Simulation summary

DFT-PBE run on Mo3As2O12 in P31m finished: computed direct band gap = 1.88 eV
r2SCAN+rVV10 run on RbCuO in I4/mmm finished: E_form = -1.1 eV per atom
rev-vdW-DF2 run on CsMo2Br7 in Fmm2 finished: E_form = -0.8 eV per atom
DD-r2SCANH with spin-orbit coupling run on Sr3TeS2 in P-3m1 finished: computed band gap = 2.8 eV
r2SCAN+U fit to orders run on LiFe5O8 in F-43m, transition: Curie finished: Curie temperature TC in the mean-field approximation (energy-mapping method) = 593 K, Curie-Weiss temperature from energy mapping = -514 K, width of the magnon spectrum from mapping the energies of magnetic orders onto a spin model = 122 meV, spin wave stiffness coefficient from exchange constants fitted to spin configurations = 113 meV Å²
DFT-r2SCAN run on Cu4Zn3 in R-3m finished: E_form = -0.1 eV per atom
DFT-HSE06 run on ordered Cs0.5Li0.5Au in Pmmn finished: computed band gap = 0.8 eV
DFT-r2SCAN run on HfCo6 in P-6m2 finished: total magnetic moment per atom = 1.4 μB per atom
DFT-r2SCAN run on MnFeTaO6 in P-421m finished: cell volume per atom = 10 Å^3/atom
vdW-DF3-opt2 run on AgHg2AuO4 in P-1 finished: D_calc = 10.49 g/cm³, signed distance to the hull of all other phases (positive above) = 19 meV/atom
DFT-r2SCAN run on Gd2RhAl6Si4 in R-3m (remark: the magnetic order is undecided) finished: maximum local magnetic moment = 7.07 μB, μ0M = 0.66 T, abs(P(EF)) = 14 %, lowest energy among non-FM spin configurations, referenced to FM = 2 meV per magnetic atom
DFT-PBE run on ZnZrF6 in P-31c finished: computed direct band gap = 6.15 eV
DFT-HSE06 run on La2GeI2 in R-3m finished: computed direct band gap = 0.79 eV
DFT-r2SCAN run on Tc3Rh in Pmmn finished: bulk modulus B0 = 317 GPa
DFT-PBE run on Ni5CuTe2 in I4/mmm finished: total magnetic moment per atom = 0.1 μB per atom
r2SCAN+rVV10 run on Rb2Ag2HfSe4 in C222 finished: E_form = -1.1 eV per atom
DFT-r2SCAN run on Cs2NiSb2 in Ibam finished: D_calc = 4.57 g/cm³, signed distance to the hull of all other phases (positive above) = 168 meV/atom, E_coh per atom = 2.55 eV per atom, DOS(EF) = 0.84 per eV per atom
DFT-r2SCAN run on Ti2ZnB2 in Pmmm finished: E_form = -0.8 eV per atom
DFT-PBE run on Sc3Ti2Ga3 in P63/mcm finished: cell volume per atom = 19 Å^3/atom
r2SCAN+D3 run on HgAuSCl in P2_1/m finished: D_calc = 7.47 g/cm³, signed distance to the hull of all other phases (positive above) = 35 meV/atom
DFT-r2SCAN run on LaSe2 in P2_1/c finished: D_calc = 6.23 g/cm³, signed distance to the hull of all other phases (positive above) = -7 meV/atom, E_coh per atom = 5.02 eV per atom
r2SCAN+rVV10 run on RbGeCl3 in Pc finished: cell volume per atom = 30 Å^3/atom [measured: RbGeCl3 (P21/m): volume 30.86 Å³/atom (diffraction)]
r2SCAN+rVV10 run on La2MoO6 in Ccce finished: mean discharge potential against lithium with a lower cut-off of 0.05 V = 1.29 V, lithium storage capacity with a lower cutoff voltage of 0.05 V = 342 mAh/g, ΔV/V0 after Li uptake to a lower cutoff of 0.05 V = 26 %
DFT-PBE run on Cs2HgTe2 in Ibam finished: E_form = -0.8 eV per atom